{"compound": "2H-CrS2", "space_group": "P63/mmc", "system": "Bi substituting for Cr, 1 in 8", "method": "r²SCAN+rVV10", "remark": "doubtful: the moment doesn't fit the electron count, so bands are partly filled on this k-mesh", "net spin moment of the cell [μB]": 13.8, "largest spin moment on one atom [μB]": 2.415}
{"compound": "Rh4 Sb1 Sn3", "space_group": "No. 6", "method": "DFT-HSE06", "density of states within about 0.4 eV of the Fermi level [states/eV per atom]": 0.333}
{"compound": "I1 Pd1 Te1 (001)", "space_group": "No. 131", "system": "d_slab = 8.4 Å", "method": "DFT-r2SCAN", "surface energy [J/m²]": 0.2}
{"compound": "TiZrCN", "space_group": "R3m", "system": "neutral Ti vacancy, 28-atom cell", "method": "MS2", "density of states within about 0.4 eV of the Fermi level [states/eV per atom]": 0.197}
{"compound": "Ir5 Sc4 Ti1 (110)", "space_group": "No. 123", "system": "d_slab = 8.7 Å", "method": "DFT-r2SCAN", "work function [eV]": 4.2}
{"compound": "Hf4 Ni1 Si1", "space_group": "No. 97", "method": "DFT-PBEsol", "density of states within about 0.4 eV of the Fermi level [states/eV per atom]": 1.048}
{"compound": "Au1 Cu3", "space_group": "No. 194", "method": "r²SCAN-L", "density of states within about 0.4 eV of the Fermi level [states/eV per atom]": 0.322}
{"compound": "Bi3 In1 Ni2", "space_group": "No. 132", "method": "DFT-PBEsol", "bulk modulus [GPa]": 83}
{"compound": "Cd5 Hg3 S4 Se4", "space_group": "No. 160", "system": "neutral native Se interstitial, 48-atom supercell, referenced to the pure elements", "method": "MACE-MPA-0+D3(BJ) (machine-learned potential)", "formation energy [eV]": 1.0}
{"compound": "Al2 B2 Ca1 O7", "space_group": "No. 155", "system": "Al-site Sn, sublattice concentration 1/8", "method": "DFT-HSE06", "remark": "doubtful", "calculated widest gap near the Fermi level [eV]": 2.320}
{"compound": "Ni1 Pd3 Si4", "space_group": "No. 6", "system": "neutral antisite Si on the Pd sublattice (site 3 of 3), 32-atom supercell, referenced to the pure elements", "method": "PET-OMAD-S (machine-learned potential)", "formation energy [eV]": 2.3}
{"compound": "BaScB2O6", "space_group": "R-3", "system": "neutral Ba vacancy, 40-atom cell, from the pure elements", "method": "DFT-HSE06", "remark": "doubtful: it includes the strain energy of another functional's geometry", "formation energy [eV]": 11.8}
{"compound": "Li2 O3 Zr1 (100)", "space_group": "No. 65", "system": "d_slab = 8.4 Å", "method": "DFT-HSE06", "calculated smallest direct gap [eV]": 5.614, "observed": "bulk Li2 O3 Zr1 (C2/c): smallest direct gap 5.5 eV (powder, UV-vis diffuse reflectance)"}
{"compound": "Co4 Nb1 Ni1", "space_group": "No. 216", "system": "Nb-site Hf, sublattice concentration 1/4", "method": "DFT-PBEsol", "density of states within about 0.4 eV of the Fermi level [states/eV per atom]": 1.446, "spin polarisation near the Fermi level [%]": -55.96, "largest spin moment on one atom [μB]": 1.091}
{"compound": "Cu2 Ge1 Te3", "space_group": "No. 8", "system": "Ge-site C, sublattice concentration 1/5", "method": "DFT-r2SCAN", "substitution energy [eV]": 3.5}
{"compound": "Ag3 Cu1 In1 (100)", "space_group": "No. 62", "system": "d_slab = 10.5 Å", "method": "DFT-r2SCAN", "work function [eV]": 4.2}